r2SCAN+rVV10 gives cubic FeIrNiGa (space group #216) a net spin moment of 1.0 Bohr magnetons per atom.
rVV10 gives monoclinic C6H8O5 (space group #13) a volume of 8 Å^3/atom. In the lab, it shows a volume of 8.54 Å³/atom (203 K, diffraction).
r2SCAN meta-GGA gives Y4Co2Sn5 (space group C2/m) (-1% biaxial strain in the (010) plane) a density of states within about 0.4 eV of the Fermi energy of 0.586 states/eV per atom, a strain energy Es of 2.184 meV per atom and an average of the two in-plane principal stresses (tension taken as positive) of -1.569 GPa.
HSE06+D3(BJ) gives monoclinic Bi6S2Te7 (space group #12) a theoretical band gap of 0.8 eV.